First-principles data

According to DFT-LDA, a (111) slab of Au (about 13 Å thick, with tungsten in place of the outermost gold) has a calculated energy band gap of 0.0 eV.

According to DFT (PBEsol), a neutral La vacancy defect in Al₂BiLaO₆ (space group I4̄2m) (40 atoms per supercell, pure elements as reference) has a defect formation energy of 12.6 eV.

At the PBE+D3(BJ) level, Al incorporated on the Ga sublattice (site 2 of 4) in ordered GaTe₀.₂₅Se₀.₇₅ (space group P3m1) (1 out of 16) shows a calculated widest DOS gap near the Fermi level E_F of 0.470 eV and a calculated electronic gap between occupied and empty levels of 0.470 eV.

According to PW91, the (100) surface of CsO3Cl (space group Pmn21) (13.1 Å film) has an ionization potential of 6.0 eV.

According to DFT (PBE), a neutral Ta vacancy defect (next to 9 Ge and 1 Si) in Ta₃Ge₅Si (space group C2) (27 atoms per supercell) has an electronic density of states near the Fermi level (within about 0.4 eV) of 0.338 states/eV per atom.

At the DFT (PBE) level, a neutral In-on-P antisite in In2PAs (space group P-4m2) (32-atom cell) shows an average outward movement of the atoms coordinating the defect site of 0.181 Å and a largest displacement of a host atom of 0.274 Å.

At the DFT (PBEsol) level, AuAgTe4 (space group P2/c) shows a unit-cell parameter a of 8.827 Å, a length of lattice vector b of 4.308 Å and a unit-cell parameter c of 10.13 Å. Measurements on it find b = 4.478 Å (X-ray structure refinement, on the paper's own axes).

At the r2SCAN meta-GGA level, ordered Al₀.₈₇₅In₀.₁₂₅N (space group P3m1) shows a density of 3.933 g/cm3, an average nearest-neighbor distance of 1.900 Å, a unit-cell parameter a of 6.318 Å, a unit-cell parameter c of 5.078 Å, an average distance d_avg from In to the 4 nearest atoms of 2.103 Å and an average distance d_avg from Al to the 4 nearest atoms of 1.902 Å.

At the DFT (PBEsol) level, a 2D slab of SnHfS₄ (space group C2/m) (3-layer-thick film) shows an ionization potential of 6.6 eV.

At the WC level, a (001)-oriented surface of cubic TaC (thickness t = 4.4 Å) (remark: doubtful: it includes the strain energy of another functional's geometry) shows a surface energy σ of 2.0 J m⁻². Experimentally, TaC (phase not stated) has a mean surface energy of 1.29 J/m² (1373 K).

At the PET-OMat-S (machine-learned potential) level, a (001)-oriented surface of Cu₂Ni (space group Immm) (thickness t = 11.2 Å) shows a surface energy σ of 1.8 J m⁻².

At the DFT (PBE) level, a neutral K vacancy defect (next to 4 Ag, 4 Se and 1 Te) in Ag₂K₂SeTe (space group P4mm) (24 atoms per supercell, pure elements as reference) (remark: doubtful: it includes the strain energy of another functional's geometry) shows a defect formation energy of 1.8 eV.

According to PBE+D3(BJ), a 2D slab of Bi₃SbTe₆ (space group Cm) (3-layer-thick film) (remark: doubtful) has an ionization potential of 4.9 eV.

At the DFT (PBE) level, a (112̄0)-oriented surface of Al₃CuIr (space group P3m1) (thickness t = 6.3 Å) shows an electronic density of states near the Fermi level (within about 0.2 eV) of 0.461 states/eV per atom.

At the EAM (force field) level, a (001)-oriented surface of Al₄Ni₃ (space group C2/m) (thickness t = 4.6 Å) shows a surface energy σ of 1.4 J m⁻².

According to PW91, a (110) slab of InP (about 8 Å thick, with antimony in place of the outermost phosphorus) has an electron affinity (EA) of 3.7 eV.

According to DFT (PBE), Cd substituting for Pd (site 1 of 3) in Pd5Ni (space group P-3m1) (1 in 20) (remark: doubtful) has a net magnetic moment of the simulation cell (spin only) of 8.606 Bohr magnetons.

According to DFT (PBE), a (001)-oriented surface of TiHf₂N₃ (space group Immm) (thickness t = 18.9 Å) has a surface energy σ of 2.8 J m⁻².

At the PBE+D3(BJ) level, a 2D slab of 4H-GaSe (4-layer-thick film) shows an electron affinity (EA) of 4.1 eV. Experimentally, GaSe (phase not stated) has an electron affinity of 3.35 eV.

According to DFT (PBE), the (11-20) surface of InBP2 (space group R3m) (3.7 Å film) has a calculated energy band gap of 1.2 eV.

At the MACE-MPA-0 (machine-learned potential) level, a neutral Ga vacancy (site 2 of 2) in LiCdGa2 (space group P2/m) (24-atom cell, from the pure elements) shows a defect formation energy of 0.4 eV.

According to DFT (PBEsol), ordered Sn₀.₇₅Ge₀.₂₅O₂ (space group I4̄2m) has a harmonic mean of the directional hole effective masses of 6.379 m_e.

At the DFT (PBEsol) level, a (110)-oriented surface of rock-salt InN (thickness t = 16.5 Å) shows an average nearest-neighbor distance of 2.275 Å, a slab thickness between the outermost nuclei of 14.72 Å and a minimum interatomic distance of 2.192 Å.

At the DFT (PBEsol) level, a (001) slab of ordered In₀.₅Ga₀.₅Bi (about 15 Å thick, with antimony in place of the outermost bismuth) shows a calculated energy band gap of 0.0 eV.

At the SevenNet-l3i5 (machine-learned potential) level, Si incorporated on the Ga sublattice (site 2 of 3) in AlGa₅N₅P (space group R3) (1 out of 10) shows a ΔE_sub of -0.4 eV.

According to PW91, wurtzite GaAs (space group P63mc) has a ΔE_f of -0.3 eV per atom. When GaAs (F-43m) is measured, the formation enthalpy is -87.8 kJ/mol (at 298 K, by tin solution calorimetry).

According to DFT (PBEsol), In incorporated on the Si sublattice (site 2 of 3) in TiSiC₂ (space group P3m1) (1 out of 9) has a ΔE_sub of 3.3 eV.

According to DFT (PBE), zinc-blende MgSe (space group F4̄3m) has a static k value of 7.

At the PBE+D3 level, a (110)-oriented surface of α-InCuSe₂ (thickness t = 8.3 Å) (remark: doubtful: it includes the strain energy of another functional's geometry) shows a surface energy σ of 0.6 J m⁻².

According to SevenNet-l3i5 (machine-learned potential), MnHf₅As₄ (space group C2/m) has a ΔE_f of -0.8 eV per atom.

According to r2SCAN meta-GGA, GaIn₂AsP₂ (space group Cc) has an average volume per atom of 25 Å³/atom.

At the r2SCAN+SOC level, Ta incorporated on the vanadium sublattice in D022 Al₃V (space group I4/mmm) (x_Ta = 20%) shows an electronic density of states near the Fermi level (within about 0.4 eV) of 0.192 states/eV per atom.